Computed values

HSE06@PBE predicts that Cs2HI (space group P4/mbm) (+0.5% biaxial strain in the (001) plane) has a theoretical minimum direct band gap of 3.929 eV.

HSE06 gives Pb7SnSe8 (space group Fm-3m) (+0.5% biaxial strain in the (001) plane) a theoretical minimum direct band gap of 0.391 eV, an E(ε) − E(0) of 0.566 meV per atom and an average in-plane stress (tensile positive) of 0.659 GPa.

N12-SX predicts that Ga2Al2NAs3 (space group P-4m2) (+0.75% biaxial strain in the (001) plane) has a theoretical minimum direct band gap of 1.351 eV and a median optical transition energy of 5.369 eV.

PBEsol gives Fr2NaLiSe2 (space group No. 115) a theoretical minimum direct band gap of 1.904 eV.

HSE06@PBE predicts that LiHSe (space group No. 26) (on the lattice of LiHS) has a theoretical minimum direct band gap of 3.369 eV.

r2SCAN gives BaAl2PbO6 (space group P21/c) (at 2.5 GPa) a theoretical minimum direct band gap of 2.364 eV.

r2SCAN gives LuCuSSe (space group No. 12) a theoretical minimum direct band gap of 1.670 eV.

GW (G₀W₀@r2SCAN) gives Cd5ZnSSe5 (space group No. 156) (-3% biaxial strain in the (0001) plane, other dimensions held) a theoretical minimum direct band gap of 1.626 eV.

HSE06 predicts that K2TeCl4I2 (space group No. 87) has a theoretical minimum direct band gap of 2.909 eV and a hole effective mass (harmonic mean over directions) of 2.478 m₀.

r2SCAN+rVV10 gives Ba2HgS3 (space group Pnma) a theoretical minimum direct band gap of 1.737 eV.

rev-vdW-DF2 gives stibnite Sb2S3 (+1.5% shear strain between [001] and [010]) a theoretical minimum direct band gap of 1.218 eV. Experiment gives unstrained Sb2S3 (Pnma) a smallest direct gap of 1.72 eV (single crystal, direct, optical absorption).

sX-LDA predicts that Ca2AgBiS4 (space group No. 10) (on the lattice of Ca2AgBiSe4) has a theoretical minimum direct band gap of 1.714 eV.

r2SCAN gives Na2Se (space group No. 224) a theoretical minimum direct band gap of 1.853 eV.

HSE12s gives Cu3AgCd2Si2S4Te4 (space group No. 5) a theoretical minimum direct band gap of 1.120 eV.

B1WC predicts that C10H10Au2Cl2N2Se2 (space group No. 2) has a theoretical minimum direct band gap of 3.055 eV.

HSE06 gives InAl5As3P3 (space group No. 156) (at 3 GPa) a theoretical minimum direct band gap of 2.137 eV.

r2SCANh gives SrO2 (space group No. 139) (-1% uniaxial strain along [100]) a theoretical minimum direct band gap of 4.308 eV.

r2SCAN gives K3BiAs6Se12 (space group No. 147) (+1% uniaxial strain along [1-100]) a theoretical minimum direct band gap of 1.736 eV.

HSE06+D3 predicts that C6H8N2O2 (space group No. 14) (at 2 GPa) has a theoretical minimum direct band gap of 3.255 eV.

HSE06 predicts that NaAlSe2 (space group I4/mcm) has a theoretical minimum direct band gap of 3.649 eV.

LDA gives C10H8 (space group No. 14) (at 1 GPa) a theoretical minimum direct band gap of 3.052 eV. Experimentally, C10H8 (P21/c) at ambient pressure has a band gap of 5.0 eV (lower end of the quoted range of measured gaps).

HSE06+D3(BJ) predicts that HfO3 (space group No. 63) (-1% biaxial strain in the (010) plane) has a theoretical minimum direct band gap of 5.526 eV and a median optical transition energy of 12.04 eV.

r2SCAN+D4 predicts that C2Cl4N3P (space group Cmcm) (+0.75% biaxial strain in the (010) plane) has a theoretical minimum direct band gap of 4.002 eV.

EV93 predicts that CH4N2Se (space group No. 26) has a theoretical minimum direct band gap of 3.070 eV.

r2SCAN0 predicts that MgB2O4 (space group No. 87) has a theoretical minimum direct band gap of 7.684 eV.

r2SCANh predicts that C6H6In2F2Se4 (space group P-1) (at 1 GPa) has a theoretical minimum direct band gap of 3.812 eV.

DD-PBE0 gives baddeleyite-type TaNO (at 15 GPa) a theoretical minimum direct band gap of 3.106 eV. When TaNO (P21/c) at ambient pressure is measured, the smallest direct gap is 2.67 eV (powder, optical).

LMBJ predicts that CaZnCdSeO6 (space group No. 146) (on the lattice of CaZnCdTeO6) (remark: doubtful: a control may not isolate what it is meant to, or may not be quite as described) has a theoretical minimum direct band gap of 3.538 eV.

PBEsol+D3 predicts that Na2BrI (space group No. 74) has a theoretical minimum direct band gap of 3.699 eV.

HSE12s predicts that RbAlBiH (space group R3m) has a theoretical minimum direct band gap of 1.273 eV.

vdW-DF3-opt2 predicts that Al2Si4S11 (space group No. 2) has a theoretical minimum direct band gap of 2.011 eV.

r2SCAN gives SrCu2O2 (space group No. 141) (+1.5% biaxial strain in the (100) plane) a theoretical minimum direct band gap of 2.054 eV. Experimentally, SrCu2O2 (I41/amd) has a band gap of 3.2 eV (p-type).